Compound & Symmetry & System & Theory & Remark & Result & measured \\
\hline
orthorhombic CdHg$_4$Se$_3$Te$_2$(100) surface & Imm2, #44 & 6.7 Å film & GGA-PBEsol & - & valence band maximum below the vacuum level 5.06 eV & - \\
Nb12Pd3In & Pmmm & neutral Pd vacancy (site 2 of 2), 32-atom cell & HISS & - & density of states N(E) averaged over approximately E$_F$ ± 0.4 eV 0.778 states/eV per atom & - \\
NaSrBi & - & slab cut parallel to the (10$\bar{1}$0) plane, about 7 Å thick (on the ordered crystal's own axes) & GW (G₀W₀@r²SCAN) & - & computed direct band gap 0.920 eV & - \\
Pd4Au5 & I4/mmm & (100) surface, 12.8 Å film & HSE & - & computed E$_{gap}$ 0.00 eV & - \\
ScRhAu2 & I4/mmm & - & HSE & - & density of states N(E) averaged over approximately E$_F$ ± 0.2 eV 0.242 states/eV per atom; mean Fermi velocity ⟨v$_F$⟩ 5.788 10⁵ m/s & - \\
trigonal Pd$_3$Au$_4$AgSn$_8$ & P$\bar{3}$m1, #164 & antimony incorporated on the tin sublattice (SbSn) (site 4 of 4), 1 in 24 & r²SCAN+SOC & - & density of states N(E) averaged over approximately E$_F$ ± 0.4 eV 0.346 states/eV per atom & - \\
Hf$_3$S$_4$Se$_2$ & - & 2D slab & r²SCAN & - & a 6.390 Å; height difference Δz between the highest and lowest atoms 3.006 Å & - \\
trigonal MnRh$_3$Ga$_2$(11$\bar{2}$0) surface & P$\bar{3}$m1, #164 & 8.5 Å film & r²SCAN & - & magnetic moment per atom 0.79 μB/atom & - \\
ZrSe2 & P-6m2 & sheet, 5 layers & HSE03 & - & electron affinity χ 5.49 eV & ZrSe2 (P-3m1): electron affinity = 5.02 eV ((001) face, photoemission threshold minus known band gap) \\
orthorhombic Ca$_2$IrO$_4$ & Cmmm, #65 & neutral oxygen-site vacancy (VO) (5-fold site), 28-atom cell & HSE & - & density of states N(E) averaged over approximately E$_F$ ± 0.4 eV 0.290 states/eV per atom & - \\
monoclinic Ba$_2$MnB$_2$O$_6$(100) surface & C2/m, #12 & 12.5 Å film & r²SCAN & not the ground state & largest on-site spin moment 4.412 μ_B & - \\
tetragonal SrCa$_2$Zn$_2$ & P4/mbm, #127 & - & r²SCAN+D4 & - & density of states N(E) averaged over approximately E$_F$ ± 0.4 eV 0.725 states/eV per atom & - \\
trigonal dihafnium nitride(10$\bar{1}$0) surface & P$\bar{3}$m1, #164 & 8.3 Å film & r²SCAN & - & mean distance to the closest neighbouring atom 2.193 Å; slab thickness between the outermost nuclei 7.062 Å; minimum atomic pair distance r$_{min}$ 2.107 Å & - \\
hexagonal Ca$_2$Cu$_2$AsSb & P$\bar{6}$m2, #187 & - & HSE & doubtful: it includes the strain energy of another functional's geometry & formation energy -0.85 eV/atom & - \\
V3Ru4Ni & I4/mmm & (100) surface, 8.4 Å film & BEEF-vdW & - & computed E$_{gap}$ 0.00 eV & - \\
alpha-lithium iodate(10$\bar{1}$0) surface & - & 4.7 Å film & SevenNet-0 (machine-learned potential) & - & surface energy σ 0.14 J/m² & - \\
monoclinic Ag$_2$Cr$_2$SiS$_6$(010) surface & C2/m, #12 & 15.4 Å film & WC & not the ground state & valence band maximum below the vacuum level 4.98 eV & - \\
trigonal TiNbCo$_8$Al$_2$ & P3m1, #156 & neutral antisite titanium on the aluminum sublattice (TiAl) (next to 3 Al, 12 Co and 1 Ti), 36-atom cell, from the pure elements & GGA-PBEsol & - & defect formation enthalpy ΔH$_f$ -0.58 eV & - \\
orthorhombic BaPdZn$_2$(110) surface & Cmcm, #63 & 11.8 Å film & r²SCAN & - & surface energy σ 0.82 J/m² & - \\
B19 WIr(110) surface & - & 5.9 Å film & PET-MAD-S 1.6 (machine-learned potential) & - & surface energy σ 3.51 J/m² & - \\
MoP2 & Cmc21 & (100) surface, 9.4 Å film & r²SCAN & - & surface energy σ 2.42 J/m² & - \\
cubic TiMnFe$_4$ & F$\bar{4}$3m, #216 & - & r²SCAN+rVV10 & doubtful & density of states N(E) averaged over approximately E$_F$ ± 0.4 eV 0.624 states/eV per atom; spin polarization around the Fermi energy 1.89 %; largest on-site spin moment 3.631 μ_B & - \\
Pb2SSe & Cmmm & Sn substituting for Pb (next to 2 S and 4 Se), 3.12% Sn & HSE & - & computed largest gap near E$_F$ 0.644 eV; computed highest occupied to lowest unoccupied eigenvalue gap 0.644 eV & undoped PbS0.5Se0.5 (alloy, Fm-3m): band gap = 0.33 eV (300 K) \\
orthorhombic Ba$_3$Ti$_2$PbO$_9$ & Amm2, #38 & neutral barium-site vacancy (VBa) (site 2 of 2), 30-atom cell & HSE & - & computed largest gap near E$_F$ 0.552 eV; computed highest occupied to lowest unoccupied eigenvalue gap 0.000 eV; total magnetization of the cell 2 μ_B; largest on-site spin moment 0.578 μ_B & - \\